{"compound": "Co₁₀GaB₃", "space_group": "Fm3̄m", "system": "Sbᵢ", "method": "DFT (r2SCAN)", "remark": "with one Ga atom pushed out of its site", "relaxation volume of one Sb interstitial [Å³]": 10.2}
{"compound": "(110)-oriented Ti₂Be₂Ga surface", "space_group": "P4/mbm", "system": "slab: large", "method": "BEEF-vdW, on RPBE's structures", "E_ads(H) from BEEF-vdW [eV]": -1.07}
{"compound": "AcH₂I", "space_group": "P3̄m1", "system": "P_I", "method": "r2SCAN+rVV10, against HSE06's band edges", "donor energy level below the bottom of the conduction band [eV]": 2.08, "deepest defect level measured from the nearest band edge [eV]": 1.43}
{"compound": "Hg2Cd2ZnTe5", "space_group": "I-4m2", "system": "(001) surface", "method": "HSE06, as a correction to r2SCAN+rVV10", "HSE06 ionisation potential (IP) [eV]": 5.11, "electron affinity χ of the lowest-energy surface calculated with HSE06 [eV]": 4.13}
{"compound": "Mg₃ZnO₄", "space_group": "R3̄m", "method": "DFT (r2SCAN)", "net magnetic moment μ [Bohr magnetons per atom]": 0.00}
{"compound": "CaZn2F6", "space_group": "Pbcn", "system": "ion: Mn2+, site: Zn", "method": "a hybrid's calculation of manganese's light (HSE06 ΔSCF on r2SCAN+U's structure, scaled to measurement)", "luminescence energy of divalent manganese [eV]": 2.122}
{"compound": "Au(SO3)Br", "space_group": "P-1", "method": "r2SCAN+rVV10", "D_calc [g/cm3]": 5.59, "signed distance to the hull of all other phases (positive above) [meV atom⁻¹]": 178, "cohesive energy per atom [eV per atom]": 3.46}
{"compound": "potassium thioarsenite (K₃AsS₃)", "space_group": "P2₁3", "method": "DFT (r2SCAN)", "E_form [eV per atom]": -1.13}
{"compound": "In₂SiSe", "space_group": "I4̄2d", "method": "DFT (r2SCAN)", "net magnetic moment μ [Bohr magnetons per atom]": 0.00}
{"compound": "NaMgAs", "space_group": "P4/nmm", "method": "G0W0 with spin-orbit coupling", "theoretical band-gap energy [eV]": 2.27}
{"compound": "Hf₃ZrN", "space_group": "Cm", "method": "r2SCAN+rVV10", "theoretical band-gap energy [eV]": 0.00}
{"compound": "NiAs-type MgTe", "space_group": "P63/mmc", "method": "r2SCAN+rVV10", "D_calc [g/cm3]": 4.85, "signed distance to the hull of all other phases (positive above) [meV atom⁻¹]": 23, "cohesive energy per atom [eV per atom]": 3.17, "experiment": "MgTe (phase not stated): cohesive energy 571 kJ/mol, or 2.96 eV per atom (heats of formation); MgTe (wurtzite, P63mc): density 3.85 g/cm³"}
{"compound": "Y₈Zr₂₄BN₃₂", "space_group": "R3m", "system": "NSP calculation", "method": "DFT (r2SCAN)", "E_form [eV per atom]": -1.85}
{"compound": "In₇SnV₈O₂₈", "space_group": "C2", "method": "r2SCAN+U", "remark": "the magnetic order is undecided", "net magnetic moment μ [Bohr magnetons per atom]": 0.02}
{"compound": "InWO₂", "space_group": "R3̄m", "method": "DFT (r2SCAN)", "E_form [eV per atom]": -1.27}
{"compound": "Sc₃₆Co₁₃In₅", "space_group": "C2/m", "method": "DFT (r2SCAN)", "remark": "the magnetic order is undecided", "maximum atomic magnetic moment μ_max [μB]": 1.31, "net magnetization [T]": 0.01, "magnitude of the spin polarization at the Fermi level [%]": 13, "energy of the lowest non-ferromagnetic order relative to the ferromagnetic state [meV per magnetic atom]": 3}
{"compound": "CaNb3O6", "space_group": "Immm", "method": "r2SCAN+rVV10", "D_calc [g/cm3]": 5.70, "signed distance to the hull of all other phases (positive above) [meV atom⁻¹]": 9, "cohesive energy per atom [eV per atom]": 6.89}
{"compound": "(112̄)-oriented Ni₇Ir₃ surface", "space_group": "C2/m", "method": "RPBE", "RPBE molecular adsorption energy of H₂O [eV]": -0.12}
{"compound": "(0001)-oriented CoNi surface", "space_group": "R3̄m", "method": "DFT (r2SCAN)", "DFT-r2SCAN adsorption energy of atomic fluorine [eV]": -0.822}
{"compound": "CdInSbTe", "space_group": "R3m", "system": "(11-20) surface", "method": "RPBE", "remark": "on (11−20), C nearest to In, O to Cd and Sb", "DFT-RPBE energy of side-by-side CO₂ dissociation products [eV]": 1.90}
{"compound": "beta-brass (CuZn)", "space_group": "Pm-3m", "system": "no spin", "method": "r2SCAN+rVV10", "V/N [Å3/atom]": 12.3, "experiment": "CuZn (Pm-3m): volume 12.77 Å³/atom (diffraction)"}
{"compound": "(101̄4)-oriented Y₂Rh₃Ge surface", "space_group": "R3̄m", "method": "DFT (r2SCAN)", "surface energy γ [J/m^2]": 1.67}
{"compound": "TiTa₂Se₇", "space_group": "C2/m", "method": "r2SCAN+D4", "E_form [eV per atom]": -0.94}
{"compound": "(111̄)-oriented BiInS₂ surface", "space_group": "P2₁/m", "method": "DFT (r2SCAN)", "IP [eV]": 5.10}